DFT results

PBE+D3 run on trizinc diphosphide [Pn-3m], cell parameters taken from Zn3As2 (remark: doubtful) finished: density of states within about 0.2 eV of the Fermi level = 0.148 states/eV per atom
HSE06@PBE run on SnSSe [P-3m1], +1.5% biaxial strain parallel to (0001) finished: calculated band gap = 1.32 eV [expt.: SnSSe (alloy, P-3m1): band gap = 1.59 eV (nanostructure, diffuse reflectance)]